DFT results

With DFT-PBE, we obtain for Ru in Im-3m (at 4 GPa) a DOS within ~0.2 eV of E_F of 1.965 states/eV per atom and a H − H_hcp of 635.6 meV atom⁻¹. Calculations on orthorhombic CuPbAlAs2 in Pmmm with DFT (LDA) yield a DOS within ~0.2 eV of E_F of 0.358 states/eV per atom. With DFT-r2SCAN, we obtain for trigonal EuMg2Bi2 in P-3m1 (+1.6% biaxial strain in the (0001) plane) a DOS within ~0.2 eV of E_F of 0.556 states/eV per atom, a spin polarization near E_F of 99.44 % and a largest single-site spin moment (m_max) of 6.591 μ_B. Calculations on orthorhombic ZrIrSi2 in Pmn2_1 with DFT-r2SCAN yield a DOS within ~0.2 eV of E_F of 0.388 states/eV per atom. Calculations on tetragonal K2TaNbSe6 in P4/mmm with WC yield a DOS within ~0.2 eV of E_F of 0.443 states/eV per atom. Experiment gives ReB2 (P63/mmc) a melting point of 2673 K (thermal analysis). With DFT-r2SCAN, we obtain for hexagonal rhenium diboride a DOS within ~0.2 eV of E_F of 0.193 states/eV per atom and a melting temperature of 2604 K. With DFT-r2SCAN, we obtain for tetragonal HfNb4N5 in I4/mmm (at 3 GPa) a DOS within ~0.2 eV of E_F of 0.348 states/eV per atom. With DFT-PBEsol, we obtain for rhombohedral Al3V2As3 in R32 (spins alternating (10-11) planes) a DOS within ~0.2 eV of E_F of 0.973 states/eV per atom, a largest single-site spin moment (m_max) of 0.000 μ_B and a ΔE with respect to the FM-initialized state of 67.55 meV per V atom. With r2SCAN+rVV10, we obtain for rhombohedral YSbTeSe in R3m (on the lattice of YBiTeSe) a DOS within ~0.2 eV of E_F of 0.467 states/eV per atom and a mean carrier speed at the Fermi energy of 4.225 10⁵ m/s. Calculations on orthorhombic HfV2W3 in Cmmm with DFT (LDA) yield a DOS within ~0.2 eV of E_F of 0.940 states/eV per atom. Calculations on tetragonal manganese disilicide (MnSi2) in I4/mcm with DFT-r2SCAN yield a DOS within ~0.2 eV of E_F of 0.497 states/eV per atom. Calculations on rhombohedral AlSbSeTe2 in R3m with rev-vdW-DF2 (remark: doubtful) yield a DOS within ~0.2 eV of E_F of 0.033 states/eV per atom. Calculations on FeCo2 in C2/m (+1.5% uniaxial strain along [001]) with DFT-PBEsol yield a DOS within ~0.2 eV of E_F of 0.961 states/eV per atom, a spin polarization near E_F of -53.03 %, a largest single-site spin moment (m_max) of 2.461 μ_B, a strain energy per atom of 1.908 meV atom⁻¹ and a uniaxial stress (tension positive) of 3.554 GPa. With DFT-PBE, we obtain for tetragonal MgLuIn3Al3 in P-4m2 a DOS within ~0.2 eV of E_F of 0.421 states/eV per atom. With rVV10, we obtain for NbSSe in R3m a DOS within ~0.2 eV of E_F of 0.977 states/eV per atom and a mean carrier speed at the Fermi energy of 2.094 10⁵ m/s. With DFT-r2SCAN, we obtain for orthorhombic ordered Hf0.5Ti0.5Si2 in Amm2 a DOS within ~0.2 eV of E_F of 0.210 states/eV per atom. With PW91, we obtain for tetragonal Ta4C5 in I4/m (+2% biaxial strain in the (001) plane) a DOS within ~0.2 eV of E_F of 0.355 states/eV per atom. With DFT-PBE, we obtain for rhombohedral KTiS2 in R-3m (+3% biaxial strain in the (11-20) plane, other dimensions held) a DOS within ~0.2 eV of E_F of 0.435 states/eV per atom, a mean carrier speed at the Fermi energy of 1.678 10⁵ m/s, a spin polarization near E_F of 80.25 %, a largest single-site spin moment (m_max) of 0.812 μ_B, a strain energy per atom of 13.84 meV atom⁻¹ and a mean biaxial stress (tension positive) of 3.443 GPa. Calculations on monoclinic RuNi3SiGe3 in Pm with DFT-r2SCAN yield a DOS within ~0.2 eV of E_F of 0.260 states/eV per atom. With PBE+D3(BJ), we obtain for hexagonal MoVS4 in P-6m2 a DOS within ~0.2 eV of E_F of 0.310 states/eV per atom, a spin polarization near E_F of -37.72 % and a largest single-site spin moment (m_max) of 0.621 μ_B. With SCAN, we obtain for MgSc2Ga2 in P4/mbm a DOS within ~0.2 eV of E_F of 0.646 states/eV per atom. With DFT-PBE, we obtain for TaNbV in Imma a DOS within ~0.2 eV of E_F of 0.994 states/eV per atom. Calculations on tetragonal MoOS in P4/nmm with r2SCAN+D3(BJ)-ATM+SOC yield a DOS within ~0.2 eV of E_F of 0.520 states/eV per atom. With rev-vdW-DF2, we obtain for trigonal HfTaSe4 in P-3m1 a DOS within ~0.2 eV of E_F of 0.399 states/eV per atom. With DFT-r2SCAN, we obtain for hexagonal CuCo2Ni in P-6m2 a DOS within ~0.2 eV of E_F of 0.853 states/eV per atom, a mean carrier speed at the Fermi energy of 3.452 10⁵ m/s, a spin polarization near E_F of -68.62 % and a largest single-site spin moment (m_max) of 1.872 μ_B. Calculations on rhombohedral TaWCSi in R3m (on the lattice of TaNbCSi) with DFT-PBE yield a DOS within ~0.2 eV of E_F of 0.740 states/eV per atom and a mean carrier speed at the Fermi energy of 3.997 10⁵ m/s. Calculations on L12 MgAg3 (+1% biaxial strain in the (001) plane) with DFT (LDA) yield a DOS within ~0.2 eV of E_F of 0.288 states/eV per atom and a mean carrier speed at the Fermi energy of 12.32 10⁵ m/s. Calculations on tetragonal LuCo2GeSi in I4mm (on the lattice of LaCo2GeSi) with SCAN yield a DOS within ~0.2 eV of E_F of 0.495 states/eV per atom. With AM05, we obtain for orthorhombic platinum digermanide (PtGe2) in Pnnm a DOS within ~0.2 eV of E_F of 0.373 states/eV per atom. Calculations on hexagonal CuFeP in P-62m (at 6 GPa) with DFT-PBEsol yield a DOS within ~0.2 eV of E_F of 0.596 states/eV per atom, a spin polarization near E_F of -2.63 % and a largest single-site spin moment (m_max) of 1.750 μ_B. Calculations on orthorhombic InBPAs in Pmm2 with PBEsol+D3(BJ) yield a DOS within ~0.2 eV of E_F of 0.100 states/eV per atom. As measured, CrSb (hexagonal, P63/mmc) at ambient pressure has an ordered moment of 2.7 μB (for Cr, neutron diffraction). With DFT-r2SCAN, we obtain for cubic chromium antimonide (CrSb) in F-43m (at 10 GPa) a DOS within ~0.2 eV of E_F of 0.364 states/eV per atom, a mean carrier speed at the Fermi energy of 6.300 10⁵ m/s, a spin polarization near E_F of 100 % and a largest single-site spin moment (m_max) of 3.082 μ_B.